Formula & Space group & System & experiment & Method & Remark & Result \\
\hline
magnesium titanate (MgTiO$_3$) & - & (0001) thin film, thickness: approx. 9 Å & - & HSE03 & - & calculated minimum vertical band gap 5.053 eV \\
AgAuCa$_2$Sb$_4$ & P$\bar{4}$m2, No. 115 & neutral calcium on the antimony site ($\mathrm{Ca_{Sb}}$) (site 1 of 3), 32-atom supercell, referenced to the pure elements & - & PW91 & doubtful: it includes the strain energy of another functional's geometry & formation energy -0.4 eV \\
sphalerite-type cadmium selenide & - & (110) face, 13.2 Å thick layer & - & PBE & - & nearest-neighbor distance averaged over all atoms 2.643 Å; height difference between the highest and lowest nuclei in the film 11.35 Å; shortest interatomic distance 2.618 Å \\
palladium ditelluride (PdTe$_2$) & P$\bar{3}$m1, No. 164 & (11$\bar{2}$0) face, 10.1 Å thick layer & bulk PdTe2 (P-3m1): band gap = 0 eV (a metal, no gap) & PBE & - & calculated band gap 0.0 eV \\
In$_2$ScY$_3$N$_6$ & Pmmm, No. 47 & - & - & MACE-MPA-0 (machine-learned potential) & - & bulk modulus K 155 GPa \\
Ni2Si & Pnma & (100) surface, 4.9 Å film & Ni2Si (Pnma): work function = 4.94 eV & revPBE & - & E$_{vac}$ − E$_F$ 4.5 eV \\
ZnMg$_2$O$_3$ & P$\bar{3}$m1, No. 164 & sodium atom occupying a magnesium lattice site ($\mathrm{Na_{Mg}}$), substituted fraction x = 1/8 & - & PBEsol & doubtful: the moment doesn't fit the electron count, so bands are partly filled on this k-mesh & calculated widest DOS gap near the Fermi level E$_F$ 3.002 eV; calculated energy gap between occupied and unoccupied states 0.000 eV \\
ZrSnS4 & P2/m & - & - & r2SCAN+D3(BJ) & without LO-TO splitting & highest Γ-point phonon frequency 338 cm^-1 \\